Task: estimate the HSE06@PBE result for an ultrathin sheet of α-molybdenum trioxide (No. 62) (number of layers: 1).
Answer: computed band gap 3.2 eV
Experiment gives bulk MoO3 (orthorhombic alpha-MoO3, Pnma) a band gap of 3.2 eV.

Task: estimate the PBE+D3(BJ) result for HfSSe (No. 8).
Answer: formation energy -1.5 eV per atom

Q: What does PBEsol give for InGaSb₂(11-20) (No. 156) (4.5 Å slab)?
A: The average nearest-neighbor distance ⟨dNN⟩ is 2.647 Å, the height difference between the highest and lowest nuclei in the film is 3.033 Å and the shortest interatomic distance is 2.603 Å.

Q: What does PBE give for a (110) slab of ZrS (zirconium monosulfide) (No. 129) (10.2 Å slab)?
A: The average nearest-neighbor distance ⟨dNN⟩ is 2.566 Å, the height difference between the highest and lowest nuclei in the film is 8.320 Å and the shortest interatomic distance is 2.513 Å.

Q: What does PBE give for TiCrC₂(11-20) (No. 166) (5.9 Å slab) (remark: doubtful)?
A: The electronic DOS in a window of about ±0.2 eV centered on the Fermi energy is 0.577 states/eV per atom.

Task: estimate the PBEsol result for the (001) surface of MnGe (P213) (9.4 Å film).
Answer: surface energy 1.7 J m-2

Task: estimate the PBE result for Cr3Si-type Nb₃Pt.
Answer: Hill-averaged shear modulus GH 84.33 GPa, Hill-averaged Young's modulus 222.6 GPa, C11 380.7 GPa, C12 119.2 GPa, C44 62.40 GPa and Poisson's ratio (Voigt–Reuss–Hill average) 0.320

Task: estimate the r²SCAN result for Sb₂Ge₂Se₅ (No. 164) (remark: doubtful: it includes the strain energy of another functional's geometry).
Answer: formation energy -0.2 eV per atom

Q: What does PET-OMat-S (machine-learned potential) give for InAlAsSb (No. 25)?
A: The K0 is 49 GPa.

Q: What does PBE0@PBE give for TeSe₅(100) (No. 5) (5.3 Å slab)?
A: The computed Eg^dir is 2.182 eV.

Task: estimate the PET-OMAD-S (machine-learned potential) result for SnSi₅C₂ (No. 8).
Answer: K0 112 GPa

Q: What does PBEsol give for the (101) surface of L10 AuAg (P4/mmm) (12.0 Å film)?
A: The computed band gap is 0.0 eV.

Task: estimate the r²SCAN result for Ga_Cd (next to 6 S) in Cd₄S₃Te (No. 166) (1 in every 16 substituted).
Answer: a 3.954 Å, c lattice constant 39.06 Å, average of the 6 shortest interatomic distances from the doping site 2.634 Å and ΔV_atom/V_atom -0.416 %

Task: estimate the revPBE result for the (100) surface of HfO2 (P42/nmc) (3.6 Å film).
Answer: electron affinity 2.1 eV
Experimentally, HfO2 (phase not stated) has an electron affinity of 2.5 eV.

Q: What does PBE give for Hg2ZnTe2S (Cm)?
A: The V/N is 31 Å3/atom.

Q: What does PBE+SOC give for Ge₇C (No. 215)?
A: The computed band gap is 0.0 eV.